1. trigonal SrCoO6Br [#149], uniaxial [0001] strain of +1%, laterally clamped: HSE06 calculated bandgap 2.8 eV
2. monoclinic ordered In0.25Al0.75Sb0.25As0.75 [#6]: r2SCAN softest optical mode frequency at q = 0 (negative if unstable) 51.36 cm^-1
3. scheelite-type HfSiO4: r2SCAN (remark: without LO-TO splitting) highest phonon wavenumber at q = 0 (without LO–TO splitting) 900 cm^-1; vs measured: HfSiO4 (I41/amd): highest zone-centre phonon 1018 cm⁻¹ (Raman spectroscopy)
4. HfCo2Cu [P4/mmm]: PBEsol softest optical mode frequency at q = 0 (negative if unstable) 145.1 cm^-1
5. tetragonal MoMn2Pt [#123]: PET-OMat-S (machine-learned potential) cell volume per atom 14 A^3/atom
6. trigonal CaLaPd2As2 [#164]: r²SCAN+SOC (remark: doubtful: the average over energy may be far from the value at the Fermi level itself, and can even change the other way) electronic DOS in a window of about ±0.2 eV centered on the Fermi energy 0.257 states/eV per atom
7. TiZr2 [I4/mmm]: WC electronic DOS in a window of about ±0.2 eV centered on the Fermi energy 1.411 states/eV per atom, ⟨v_F⟩ 2.717 10⁵ m/s
8. tetragonal LaZnSn2 [#129], same cell size and shape as YZnSn2: PBEsol average nearest-neighbor distance 2.910 angstrom, mean distance d_avg of the 12 nearest atoms from the La site 3.197 angstrom
9. cubic HfNb2O7 [#205], under an applied pressure of 4 GPa: PBEsol softest optical mode frequency at q = 0 (negative if unstable) -26.47 cm^-1, one-third of the trace of the high-frequency dielectric tensor 3.732, long-wavelength index of refraction (isotropic average) 1.932, refractive index difference n_e − n_o 0.000
10. orthorhombic LaRh2Pt3 [#65]: PBEsol+U electronic DOS in a window of about ±0.4 eV centered on the Fermi energy 0.784 states/eV per atom
11. cubic MnFeNiGa [#216], under an applied pressure of 2.5 GPa: HSE06 (remark: doubtful: the run may have ended in a false, metastable or unconverged electronic or spin state; without LO-TO splitting) highest phonon wavenumber at q = 0 (without LO–TO splitting) 258 cm^-1
12. orthorhombic ordered HgS0.75Se0.25 [#25]: PBEsol bulk modulus B 58 GPa
13. triclinic InSe [#2]: PBEsol+D3(BJ) (remark: doubtful: it relaxed to a cell whose proportions differ from the given one's by over 8%) cell volume per atom 24 A^3/atom
14. rhombohedral Ca2Rh3Co [#166]: r2SCAN magnetic moment 0.4 Bohr magnetons per atom
15. triclinic CdHg3Zn2Se6 [#1]: HSE06 calculated bandgap 0.8 eV
16. hexagonal LaScO3 [#187]: r²SCAN+D3(BJ) low-frequency dielectric constant 16; vs measured: LaScO3 (Pnma): static permittivity 30 (298 K)